Calculated properties

According to HSE06, SnGe4SSe4 (R3m) (-1% uniaxial strain along [0001]) has a computed min. direct gap of 0.632 eV, an energy difference ΔE with respect to the unstrained lattice of 0.168 meV/atom and a uniaxial normal stress (compression negative) of -0.230 GPa. At the PBEsol level, Ba2In2AgAuSe2Te4 (Amm2) shows an enthalpy of formation of -0.74 eV per atom. At the MACE-MPA-0 (machine-learned potential) level, Co3InC (Pm-3m) shows a max. Γ phonon freq. (computed cell) of 555.1 cm-1. At the r2SCAN level, ordered Cd0.75Hg0.25TlCl (I-42m) ((001) plane strained biaxially by +1.2%) shows a frequency of the lowest Γ-point optical mode (negative values denote imaginary frequencies) of 10.52 cm-1. According to r2SCAN+D3(BJ), SrMgGa2 (R3m) has a density of states within about 0.2 eV of the Fermi energy of 0.442 states/eV per atom and a Fermi velocity averaged over the Fermi surface of 4.809 10⁵ m/s. According to GAM, Be2CuInTe4 (I-42m) has a computed band gap of 1.01 eV. At the PET-MAD-S 1.6 (machine-learned potential) level, Li3TaO4 (C2/m) shows a volume of 9.3 Å³/atom. Experiment gives Li3TaO4 (C2/c) a volume of 9.39 Å³/atom (diffraction). At the PET-OMAD-S (machine-learned potential) level, ordered In0.4Ga0.6Sb (R3m) (remark: without LO-TO splitting) shows a highest phonon wavenumber at q = 0 (without LO–TO splitting) of 209 cm-1. According to r2SCAN+rVV10, GaGeIO6 (P312) has an enthalpy of formation of -1.00 eV per atom. At the PBEsol level, NaBa2TlI6 (R3) shows an enthalpy of formation of -1.60 eV per atom. According to LDA, TaMo4 (I4/mmm) has a density of states within about 0.2 eV of the Fermi energy of 0.445 states/eV per atom. According to HISS+SOC, PdSnTe (F-43m) has a computed band gap of 0.00 eV. According to PBEsol, Sr2AuGe (Amm2) has a resistivity ρ at 300 K of 50.7 μΩ cm. At the r2SCAN level, In3NO3 (R-3m) shows a computed band gap of 0.55 eV. At the PET-MAD-S 1.6 (machine-learned potential) level, YPt3Ge (P4mm) (remark: without LO-TO splitting) shows a highest phonon wavenumber at q = 0 (without LO–TO splitting) of 296 cm-1. According to SevenNet-l3i5 (machine-learned potential), Mn2Co (P-3m1) (remark: doubtful) has an enthalpy of formation of 0.04 eV per atom. According to mBEEF, CaPtPb2O6 (Cmmm) (at 2.5 GPa) (remark: doubtful) has a density of states within about 0.2 eV of the Fermi energy of 0.160 states/eV per atom. According to LDA, GeSiC2 (P-4m2) (+3% biaxial strain in the (001) plane, other dimensions held) has a computed band gap of 1.65 eV. At the HISS level, Ca4MgTe5 (Immm) ((001) plane strained biaxially by +2%) shows a computed min. direct gap of 2.837 eV. According to r2SCAN, TiMo5 (Cmmm) has a ρ of 9.363 g/cm³, a mean nearest-neighbour (NN) spacing of 2.708 Å, a lattice parameter a of 4.445 Å, a unit-cell parameter b of 9.460 Å, a c-axis length of 4.451 Å and a Ti-site bond length averaged over the 8 nearest neighbours of 2.738 Å. According to PET-MAD-S 1.6 (machine-learned potential), CaRhZn2 (R3m) has a frequency of the lowest Γ-point optical mode (negative values denote imaginary frequencies) of 72.94 cm-1. According to PBEsol, Mg2Y3Ag (P4/mmm) has a frequency of the lowest Γ-point optical mode (negative values denote imaginary frequencies) of 73.94 cm-1, a basal-plane resistivity due to electron-phonon scattering at room temperature of 49.67 μΩ cm, a phonon resistivity ρph parallel to c at room temperature of 59.65 μΩ cm, a λe-ph of 0.375 and an average distance an electron travels between collisions at room temperature of 3.611 nm. At the PET-OMAD-S (machine-learned potential) level, Zr2PtPdAl2 (P-6m2) shows a volume of 16.8 Å³/atom. According to PBEsol, stannite Cu2ZnGeS4 (I-42m) (+0.8% uniaxial strain along [001]) has a volume of 18.2 Å³/atom.